crystal, space group, case, method, remark, result, experimental value
Pt₃NiCs₂Ge₄, C222, -, r²SCAN, -, D_calc 7.91 g/cc; cohesive energy per atom 4.28 eV/atom; N(E_F) 0.376 per eV per atom, -
BiSr₂LiSe, P2₁/m, point defect V_{Se}⁰, r²SCAN, -, change in total supercell magnetisation on introducing a vacancy 0.00 μ_B, -
HfSr₆O₈, Fm-3m, -, SCAN, -, magnetic moment per atom 0.00 Bohr magnetons per atom, -
Sr₄CN₄, Pnma, -, r²SCAN+rVV10, -, B_0 56 GPa, -
ordered SmGe₀.₅Si₀.₅, Amm2, -, r²SCAN, 4f moments left out, magnetic moment per atom 0.00 Bohr magnetons per atom, -
InNb8O14, Pbam, -, r²SCAN, the magnetic order is undecided, magnetic moment per atom 0.04 Bohr magnetons per atom, -
Nd₂Cs₂Se₃S, R-3m, -, r²SCAN+rVV10, -, V/N 33.4 Å³ per atom, -
In₂Y₆N, Fm-3m, -, r²SCAN+rVV10, -, B_0 65 GPa, -
MgYKGe₂Se₆, P312, -, r²SCAN+rVV10, -, V/N 30.4 Å³ per atom, -
Mo3Al6Si4, P63/mmc, -, r²SCAN, -, V/N 15.5 Å³ per atom, -
NaNbO₃ (sodium niobate), Cc, -, HSE06, -, calculated minimum direct band gap 5.23 eV, "NaNbO3 (Pbcm): smallest direct gap = 4.45 eV (295 K, spectroscopic ellipsometry)"
CaY2Se4, I-42d, -, DD-RSH-CAM with spin-orbit coupling, -, calculated E_gap 2.62 eV, -
CaLaCo2N2, P-4m2, -, r²SCAN, -, largest local moment 1.22 μ_B; net magnetization 0.00 T; absolute spin polarisation at the Fermi level 0.00 %; ferromagnetic stabilization energy relative to the lowest competing magnetic order -26.5 meV per magnetic atom, -
ThFe4P2, P42/mnm, -, r²SCAN, -, magnetic moment per atom 1.39 Bohr magnetons per atom, -
Pt₇Co₃Mn₂, P-3m1, -, r²SCAN, -, V/N 14.3 Å³ per atom, -
SnCdSe₂, Pnma, -, r²SCAN, -, high-frequency dielectric constant ε_∞ (r2SCAN) 8.81, -
defect chalcopyrite zinc indium selenide, -, -, HSE06, -, calculated minimum direct band gap 1.94 eV; bandgap calculated with spin–orbit coupling (SOC) 1.80 eV, "smallest direct gap = 1.82 eV (thiogallate, 300 K, optical), band gap = 1.82 eV"
TiBiNaO₄, P2₁/c, -, HSE06, -, calculated E_gap 3.94 eV, -
Al₄Fe₃N₅, C222, -, r²SCAN, -, ΔE_f -0.94 eV/atom, -
B8 magnesium telluride, -, (11-20)-oriented surface, r²SCAN+rVV10, -, surface energy σ 0.58 J/m², -
HgAg₃Pd₄, Cmcm, -, r²SCAN, -, shear modulus μ 38 GPa; modulus of elasticity 106 GPa, -
Sn₄Ga₃CdCsTe₄, P-3m1, -, r²SCAN+rVV10, -, ΔE_f -0.35 eV/atom, -
In₇ScO₁₂, C2/c, -, r²SCAN, -, modulus of elasticity 174 GPa, -
Ce₂Tl₂O₇, Fd-3m, -, r²SCAN, -, V/N 14.3 Å³ per atom, -